[BEEF-vdW] monoclinic Pd4CuGa [C2/m]: V/N = 15 Å³ per atom
[DFT-PBEsol] trigonal MgAl2ZrO6 [P-3m1]: V/N = 11 Å³ per atom
[DFT (r2SCAN)] orthorhombic InGaSTe [Ima2], at a pressure of 6 GPa: V/N = 24 Å³ per atom
[DFT (r2SCAN)] rhombohedral BaBiO3 [R-3]: V/N = 17 Å³ per atom; vs experimental value: volume 16.58 Å³/atom (diffraction)
[MEAM (force field)] hexagonal MnCo3 [P6_3/mmc]: V/N = 11 Å³ per atom
[rev-vdW-DF2] rhombohedral C3H12GaN [R3m], at a pressure of 2 GPa: V/N = 8 Å³ per atom; vs experimental value: C3H12GaN (R3m) at ambient pressure: volume 9.78 Å³/atom (150 K, diffraction)
[HISS] orthorhombic Mo4Ag3 [Fmmm]: V/N = 16 Å³ per atom
[hybrid DFT (HSE06)] orthorhombic Pd2Pt2Cu [Cmcm]: V/N = 14 Å³ per atom
[DFT-PBEsol] monoclinic MoWPt4Si6 [Pm], (001) biaxial strain, ε = -2%: V/N = 14 Å³ per atom
[DFT-PBEsol] monoclinic Ge4Sn4S2Te5Se [P2/m]: V/N = 26 Å³ per atom
[GFN1-xTB (tight binding)] Si2Ge3 [R3m], at 1.5 GPa: V/N = 23 Å³ per atom
[EAM (force field)] trigonal CoCu2 [P-3m1]: V/N = 12 Å³ per atom
[PET-OMat-S (machine-learned potential)] hexagonal Mo2AlN [P6_3/mmc], (11-20) biaxial strain, ε = -1%: V/N = 13 Å³ per atom
[r2SCAN+rVV10] triclinic C7H10N2O2 [P-1], at a pressure of 2 GPa: V/N = 7 Å³ per atom; vs experimental value: C7H10N2O2 (P-1) at ambient pressure: volume 9.08 Å³/atom (diffraction)
[vdW-DF2] trigonal Ta2WS2Se4 [P3m1]: V/N = 24 Å³ per atom
[hybrid DFT (HSE06)] monoclinic Cu3AgGa2Al2Te8 [C2], (001) biaxial strain, ε = -0.8%: V/N = 28 Å³ per atom